Computed values

In the lab, LiBiF4 (I41/a) shows a volume of 13.25 Å³/atom (diffraction). Within LDA, LiBiF4 (R-3m, #166) is found to have an atomic volume of 13 Å³/atom.
Within PET-OMat-S (machine-learned potential), ordered Sc0.6In0.2Al0.2N (R3m, #160) (+2% axial strain in the [1-100] direction) is found to have an atomic volume of 11 Å³/atom.
CdZn5S6 (Cm) was studied in PBE, where its atomic volume equals 21 Å³/atom.
Within SevenNet-l3i5 (machine-learned potential), double perovskite Cs2CuInBr6 (P = 1.5 GPa) is found to have an atomic volume of 31 Å³/atom.